Simulation summary

| Compound | Symmetry | Case | Functional | Remark | Result | observed |
|---|---|---|---|---|---|---|
| Co3Ag3Mo2 | Amm2, no. 38 | -1.5% uniaxial strain along [010] | DFT (PBEsol) | - | density of states within about 0.2 eV of the Fermi energy 1.074 states/eV per atom; maximum spin magnetic moment on a single atom 0.266 μ_B; strain-induced change in total energy 1.773 meV/atom; σ_uniaxial (tensile > 0) -2.948 GPa; spin polarisation of the electronic states near the Fermi level -0.60 % | - |
| Ni4Y2MgSi3 | P-4m2, no. 115 | +1% biaxial strain in the (110) plane | HSE06 hybrid DFT | - | density of states within about 0.2 eV of the Fermi energy 0.394 states/eV per atom | - |
| SnLuY | P4/nmm, no. 129 | - | v2-sregTM | - | density of states within about 0.2 eV of the Fermi energy 0.693 states/eV per atom | - |
| Bi2Ga2S3Te3 | R3m | - | rev-vdW-DF2 | - | density of states within about 0.2 eV of the Fermi energy 0.092 states/eV per atom | - |
| Cu3MoTe4 | P-43m, no. 215 | - | BLYP | - | density of states within about 0.2 eV of the Fermi energy 0.777 states/eV per atom | - |
| ZrHfGeO6 | I4mm, no. 107 | - | DFT (PBEsol) | - | density of states within about 0.2 eV of the Fermi energy 0.051 states/eV per atom | - |
| ordered In0.75Ga0.25Te | Pmmm, no. 47 | -1.6% uniaxial strain along [010] | DFT (PBEsol) | - | density of states within about 0.2 eV of the Fermi energy 0.433 states/eV per atom; strain-induced change in total energy 1.369 meV/atom; σ_uniaxial (tensile > 0) -1.177 GPa | - |
| NiLaSb | P6_3/mmc, no. 194 | +3.6% biaxial strain in the (10-10) plane | HSE06 hybrid DFT | - | density of states within about 0.2 eV of the Fermi energy 0.330 states/eV per atom | - |
| Al5Ni4Ru | P4/mmm, no. 123 | -0.75% uniaxial strain along [001] | DFT-LDA | - | density of states within about 0.2 eV of the Fermi energy 0.473 states/eV per atom | - |
| CrW4Nb5 | P4/mmm, no. 123 | - | r2SCAN meta-GGA | - | density of states within about 0.2 eV of the Fermi energy 0.744 states/eV per atom; GH 61.42 GPa; Hill-averaged Young's modulus 169.5 GPa; elastic stiffness constant C11 379.6 GPa; elastic stiffness constant C12 167.7 GPa; elastic stiffness constant C13 161.3 GPa | - |
| CuBr2 | C2/m, no. 12 | - | r2SCAN meta-GGA | - | density of states within about 0.2 eV of the Fermi energy 0.690 states/eV per atom; average Fermi velocity 3.401 10⁵ m/s | - |
| AuIr3 | R-3m, no. 166 | - | DFT (PBEsol) | - | density of states within about 0.2 eV of the Fermi energy 0.919 states/eV per atom; average Fermi velocity 5.237 10⁵ m/s; ΔE (vs. I4/mmm phase) -161.2 meV/atom | - |
| Ag8Ga | I4/mmm | - | DFT (PBEsol) | - | density of states within about 0.2 eV of the Fermi energy 0.299 states/eV per atom | - |
| Sn2IrNiSr | P4/nmm, no. 129 | - | r2SCAN meta-GGA | - | density of states within about 0.2 eV of the Fermi energy 0.581 states/eV per atom | - |
| Ni4PtCo2 | Imm2, no. 44 | - | DFT (PBEsol) | - | density of states within about 0.2 eV of the Fermi energy 1.159 states/eV per atom; spin polarisation of the electronic states near the Fermi level -71.10 %; maximum spin magnetic moment on a single atom 1.797 μ_B | - |
| Sn6AgPd | P-1, no. 2 | on the lattice of PdNiSn6 | DFT (PBEsol) | - | density of states within about 0.2 eV of the Fermi energy 0.443 states/eV per atom | - |
| CrZr4N5 | R-3m, no. 166 | +1.2% uniaxial strain along [0001] | DFT (PBEsol) | doubtful | density of states within about 0.2 eV of the Fermi energy 0.306 states/eV per atom; maximum spin magnetic moment on a single atom 2.074 μ_B; strain-induced change in total energy 1.482 meV/atom | - |
| Cr2MoGe | Ama2, no. 40 | at 3 GPa | r2SCAN meta-GGA | - | density of states within about 0.2 eV of the Fermi energy 0.656 states/eV per atom | - |
| CuIn2PtO6 | R3 | - | r2SCAN-L | - | density of states within about 0.2 eV of the Fermi energy 0.396 states/eV per atom; spin polarisation of the electronic states near the Fermi level -99.92 %; maximum spin magnetic moment on a single atom 0.578 μ_B | - |
| AgFr2Cl6 | Fm-3m, no. 225 | at 6 GPa | MS2 | - | density of states within about 0.2 eV of the Fermi energy 0.318 states/eV per atom | - |
| IrRhSi2 | P21/m | - | optB88-vdW | doubtful: the average over energy may be far from the value at the Fermi level itself, and can even change the other way | density of states within about 0.2 eV of the Fermi energy 0.345 states/eV per atom | - |
| NbZr2Si2 | P4/mbm, no. 127 | - | SG4 | - | density of states within about 0.2 eV of the Fermi energy 0.413 states/eV per atom | - |
| CuCdO2 | I-42d, no. 122 | - | WC | - | density of states within about 0.2 eV of the Fermi energy 0.539 states/eV per atom; spin polarisation of the electronic states near the Fermi level -44.33 %; maximum spin magnetic moment on a single atom 0.529 μ_B | - |
| Fe2AlB2 | Cmmm | +5.4% shear strain between [100] and [001] | PBEsol+SOC | - | density of states within about 0.2 eV of the Fermi energy 0.515 states/eV per atom; maximum spin magnetic moment on a single atom 1.202 μ_B; largest absolute orbital contribution to an atom's magnetic moment 0.005 μ_B | unstrained Fe2AlB2 (orthorhombic Fe2AlB2 type, Cmmm): ordered moment = 1 μB (powder, for Fe, magnetometry) |